Calculated properties

Compound & Symmetry & System & Theory & Result & experiment \\
\hline
FeCoSi & P3m1, No. 156 & under biaxial strain of +2% in the (11-20) plane & DFT-PBEsol & ε_⊥ (normal to the (11-20) plane) -1.526 % & - \\
LiHg2TlTe4 & C2, No. 5 & - & DFT-PBEsol & crystallographic density D_x 6.882 g cm⁻³; mean nearest-neighbour distance 2.754 angstrom & - \\
RbCuMnTe2 & I-4m2, No. 119 & uniaxial strain ∥ [001]: +2.4% & HSE12s & theoretical band gap 2.0 eV & - \\
Hf7Te & Fm-3m, No. 225 & - & MACE-MPA-0 (machine-learned potential) & shear modulus (VRH average) 33.01 GPa; VRH Young's modulus 89.65 GPa; single-crystal elastic constant C11 123.4 GPa; single-crystal elastic constant C12 95.89 GPa; single-crystal elastic constant C44 58.54 GPa; ν (Hill average) 0.358 & - \\
ordered Ga0.375Al0.625P0.125As0.875 & Pm, No. 6 & same cell size and shape as In3Al5PAs7 & DFT-PBEsol & theoretical lowest direct band-gap energy E_dir 0.663 eV & - \\
MoReS4 & P-6m2, No. 187 & same cell size and shape as MoReSe4 & rev-vdW-DF2 & mean nearest-neighbour distance 2.423 angstrom; average S-site bond length (3 nearest neighbors) 2.423 angstrom & - \\
BaSb & P6_3/mmc, No. 194 & - & SCAN+rVV10 & DOS near E_F (about ±0.2 eV) 1.135 states/eV per atom; ⟨v_F⟩ 3.415 10⁵ m/s; total energy with respect to the P-62m structure 382.4 meV per atom & - \\
AgCu7 & P-6m2, No. 187 & - & DFT (LDA) & DOS near E_F (about ±0.2 eV) 0.320 states/eV per atom & - \\
MgTaRh2 & P4/mmm, No. 123 & - & DFT-PBEsol & cell volume per atom 15 Å3/atom & - \\
thortveitite-type In2Si2O7 & - & at p = 3 GPa & DFT-HSE06 & cell volume per atom 12 Å3/atom & In2Si2O7 (C2/m) at ambient pressure: volume 11.89 Å³/atom (300 K, diffraction) \\
BaAg2SiO3Se & Cmm2 & -2% biaxial strain in the (100) plane & DFT-HSE06 & electron effective mass m* 0.34 mₑ & - \\
Pd2AsTe & P-6m2, No. 187 & - & r2SCAN+D3(BJ)-ATM+SOC & cell volume per atom 19 Å3/atom & - \\
Ti2NbSn & P4_2/mmc, No. 131 & - & TM & magnetic moment 0.2 Bohr magnetons per atom & - \\
Pt5Ga3 & Pbam, No. 55 & - & HSE03 & theoretical band gap 0.0 eV & - \\
Ag2SnBi & P3m1, No. 156 & - & DFT-r2SCAN & DOS near E_F (about ±0.4 eV) 0.396 states/eV per atom & - \\
ordered Zr0.75Ti0.25S2 & R-3m, No. 166 & at p = 1 GPa & r2SCAN+D3(BJ) & cell volume per atom 22 Å3/atom & - \\
NiCo2Ge2 & P4/mbm, No. 127 & at p = 5 GPa & DFT-r2SCAN & a-axis length 6.607 angstrom; cell parameter along the c axis 2.668 angstrom; crystallographic density D_x 9.178 g cm⁻³; mean nearest-neighbour distance 2.346 angstrom & - \\
Hf6CoGa2 & P-62m, No. 189 & at p = 8 GPa & DFT-PBEsol & cell volume per atom 18 Å3/atom & - \\
PtPdCd4 & P4/mmm, No. 123 & - & DFT-PBEsol & DOS near E_F (about ±0.2 eV) 0.300 states/eV per atom & - \\
In3As2Sb & Immm, No. 71 & - & DFT-PBEsol & DOS near E_F (about ±0.2 eV) 0.533 states/eV per atom & - \\
YCrPt6 & P4/mmm, No. 123 & - & DFT (LDA) & min. optical phonon freq. at Γ (imag. as negative) 85.03 cm^-1 & - \\
Sr3Fe2O4F2 & I4/mmm, No. 139 & - & PET-OMat-S (machine-learned potential) & single-crystal elastic constant C44 16.82 GPa; ν (Hill average) 0.312; longitudinal wave velocity of the polycrystalline aggregate 5.176 km s⁻¹; shear sound speed (polycrystalline) 2.708 km s⁻¹; Debye characteristic temperature from elastic data 365.4 K & - \\
CrAsS4 & C2/m & started as C2 & TASK & maximum atom-resolved spin moment 3.271 μ_B & - \\
FePtF6 & P-31c, No. 163 & ferromagnetic & DFT-r2SCAN & DOS near E_F (about ±0.4 eV) 0.304 states/eV per atom; spin polarization near E_F -99.87 %; maximum atom-resolved spin moment 3.991 μ_B & - \\